Simulation summary

With r²SCAN, we obtain for trigonal Hf₃In₂B₄ in P-3m1, #164 an E_form of -0.73 eV atom⁻¹. With r²SCAN+U+rVV10, we obtain for monoclinic copper diselenite in C2/c, #15 a cell volume per atom of 13.5 Å³/atom. Measurements on it find a volume of 13.97 Å³/atom (292 K, diffraction). With HSE06, we obtain for orthorhombic BeGeN₂ in Pna2₁, #33 a magnetic moment per atom of 0.00 Bohr magnetons per atom. With the study of a defect (r²SCAN, against HSE06's band edges), we obtain for P(S) in tetragonal Mg₂TeS in I-42d, #122 a defect formation energy at mid-gap under the most favorable growth conditions of 0.83 eV. Calculations on orthorhombic PbLaS(111) in Pmmn, #59 with r²SCAN+rVV10 yield a surface energy per unit area of 0.74 J/m². With the study of doping limits (r²SCAN, against HSE06's band edges), we obtain for triclinic Na₈Mg₉Al₆SiP₁₆ in P1, #1 a p-type doping limit relative to the valence band maximum of 0.92 eV, an n-type doping limit below the conduction band minimum of 0.98 eV and a lesser of the p-type doping limit above E_V and the n-type doping limit below E_C of 0.92 eV. With r²SCAN+rVV10, we obtain for monoclinic V₇Te₁₀ in C2/m, #12 a cell volume per atom of 24.1 Å³/atom. With r²SCAN, we obtain for NaCl-type tin monotelluride a calculated E_g (direct) of 0.13 eV. As measured, it has a band gap of 0.18 eV. Calculations on monoclinic Ba₃SrTe₂Se₂ in Pm, #6 with r²SCAN+rVV10 yield an E_form of -2.22 eV atom⁻¹. Calculations on orthorhombic Al₈O₇Cl₈ in Cmm2, #35 with r²SCAN+rVV10 yield a shear modulus G of 34 GPa and a modulus of elasticity in tension of 82 GPa. With r²SCAN+rVV10, we obtain for monoclinic EuAg₁₂Cd₁₁Ga₁₂Te₃₆ in Cm, #8 an E_form of -0.37 eV atom⁻¹. With r²SCAN, we obtain for hexagonal Sc₃CO₂ in P6₃/mmc, #194 an E_form of -2.30 eV atom⁻¹.